{"compound": "BaTeO4 (barium tellurate)", "space_group": "P21/c, No. 14", "method": "G0W0 with spin-orbit coupling", "calculated E_gap [eV]": 5.21}
{"compound": "Pt2AgGa", "space_group": "P4/mmm, No. 123", "method": "r2SCAN", "shear modulus [GPa]": 57, "elastic modulus [GPa]": 155}
{"compound": "AgHg2AlSe4", "space_group": "I-42m, No. 121", "method": "HSE06", "calculated E_gap [eV]": 0.95}
{"compound": "Hg2BeTe3", "space_group": "Cmc21, No. 36", "method": "r2SCAN", "calculated E_gap [eV]": 0.77}
{"compound": "CdAsP", "space_group": "Pna21", "method": "r2SCAN", "average volume per atom [Å^3/atom]": 25.5}
{"compound": "HfZr3N4", "space_group": "R-3m", "method": "r2SCAN", "logarithmic moment ω_log of the Eliashberg spectral function at the r2SCAN level [meV]": 27.8, "r2SCAN London penetration depth λL in the clean limit [nm]": 33, "intrinsic coherence length ξ0 from r²SCAN [nm]": 55, "superconducting gap variation over the Fermi surface (r2SCAN) [%]": 45, "r2SCAN-calculated λ × mean-squared phonon energy [meV²]": 1183}
{"compound": "Ca2AgGaTe4", "space_group": "I-42m, No. 121", "method": "r2SCAN+rVV10", "average volume per atom [Å^3/atom]": 36.6}
{"compound": "3R-cuprous chromite", "measured": "formation enthalpy -670.8 kJ/mol (delafossite 3R, powder, 298 K, third-law analysis of literature emf data with measured heat capacity)", "method": "r2SCAN+U", "formation energy per atom [eV/atom]": -1.75}
{"compound": "CuMn2S4", "space_group": "Fd-3m, No. 227", "method": "r2SCAN", "K0 [GPa]": 88}
{"compound": "CdIn4Sb4S", "space_group": "R3m", "system": "(11-23) surface", "method": "r2SCAN+rVV10", "surface energy γ [J/m^2]": 0.60}
{"compound": "Th2OsBr2", "space_group": "R-3m, No. 166", "method": "r2SCAN", "ratio of the second-largest to the largest principal plasma energy": 1, "flat-surface absorptance averaged over the solar spectrum [%]": 64, "visible light transmission (VLT) at 10 nm film thickness [%]": 47, "plasmonic FOM (−Re ε/Im ε) at 633 nm": 0.00, "633 nm reflectivity [%]": 29, "polarization-dependent reflectance difference (633 nm) [points]": 7}
{"compound": "spinel CuInSnS4", "space_group": "Imma, No. 74", "method": "r2SCAN+rVV10", "shear modulus [GPa]": 36, "elastic modulus [GPa]": 94}
{"compound": "LiBi4Nb3O14", "space_group": "C2/c", "system": "(221) surface", "method": "r2SCAN+rVV10", "surface energy γ [J/m^2]": 0.94}
{"compound": "Ca2In2SeS4", "space_group": "P-3m1, No. 164", "method": "r2SCAN+rVV10", "aa component of the lattice thermal conductivity tensor at 300 K (BTE with r2SCAN force constants) [W/(m·K)]": 9.85, "lattice thermal conductivity along the b axis at 300 K (BTE, r2SCAN) [W/(m·K)]": 9.85, "lattice thermal conductivity along [001] at 300 K obtained by solving the BTE with r2SCAN force constants [W/(m·K)]": 2.05, "phonon mean-free-path at a normalised accumulated thermal conductivity of 0.5 at 300 K (Peierls–Boltzmann equation, r²SCAN) [nm]": 38.8, "average LTC at 300 K excluding isotope scattering, from r2SCAN Boltzmann transport calculations [W/(m·K)]": 7.32, "four-phonon contribution to the total scattering rate of heat-carrying phonons at 300 K (BTE, r2SCAN) [%]": 10.9}
{"compound": "Fe2Rh5Si", "space_group": "Pbam, No. 55", "system": "gap: HSE06", "method": "r2SCAN, with independent particles", "thickness giving an optical density (OD) of 3 at a wavelength of 193 nm [nm]": 62, "film refractive index at 193 nm": 1.41, "extinction coefficient κ of the film at a wavelength of 193 nm": 1.76}
{"compound": "MgZn2-type Li2Ca", "measured": "volume 28.97 Å³/atom (diffraction)", "method": "vdW-DF-cx", "average volume per atom [Å^3/atom]": 27.8}